DFT results

PBE gives CuPt-ordered In0.5Ga0.5As ((0001) in-plane biaxial strain of -1%) a mean atomic volume of 26.3 Å3/atom.

PBE+D3 predicts that ordered AlAs0.5Sb0.5 (space group R3m) ((0001) in-plane biaxial strain of -0.75%) has a total energy per atom referenced to zero strain of 1.222 meV per atom and an average in-plane stress (tensile positive) of -1.001 GPa.

r2SCAN+rVV10 gives BN (space group P63/mmc) ((0001) in-plane biaxial strain of +2%) (remark: without LO-TO splitting) a maximum zone-center phonon frequency (no LO-TO splitting) of 1266 cm-1. When unstrained BN (hexagonal, AA' stacking, P63/mmc) is measured, the highest zone-centre phonon is 1367 cm⁻¹ (infrared spectroscopy).

r2SCAN gives a 2D form of ordered WSe1.5S0.5 an average two-dimensional elastic modulus E2D of 129.7 N/m.

HSE06@PBE gives ZrGeSi2O8 (space group C2/m) (at 8 GPa) a theoretical bandgap energy of 5.23 eV.

PBEsol gives monoclinic LaTaO4 (space group P21/c) (-1.5% uniaxial strain along [100]) a maximum distance from O to its first-shell neighbors of 2.043 Å and a mean transverse normal strain of 0.307 %.

PET-OMat-S (machine-learned potential) gives Ru2CoSi6 (space group P-3m1) a bulk modulus B0 of 163 GPa.

PBEsol predicts that ZrSnN2 (space group Ima2) has a mean atomic volume of 16.9 Å3/atom.

PBEsol predicts that ordered Ge0.75Si0.25O2 (space group Cmmm) has a cell length a of 6.162 Å, a lattice parameter b of 6.185 Å, a lattice parameter c of 5.677 Å, a density of 5.740 g/cm³, a mean NN distance of 1.833 Å and a shortest bond length from Ge to its first coordination sphere of 1.873 Å.

PET-OMat-S (machine-learned potential) predicts that GaNaP2S7 (space group C2) has a minimum optical phonon frequency ω_min at the Γ point (imaginary modes negative) of 25.50 cm-1.

PBEsol predicts that ordered Mg0.5Cd0.5S (space group R3m) ((0001) in-plane biaxial strain of +2%, no out-of-plane cell relaxation) has a minimum optical phonon frequency ω_min at the Γ point (imaginary modes negative) of 63.78 cm-1.

LDA gives ZrW2S6 (space group P3m1) ((0001) in-plane biaxial strain of -1%) (remark: doubtful) an electronic density of states near the Fermi level (within about 0.2 eV) of 0.128 states/eV per atom.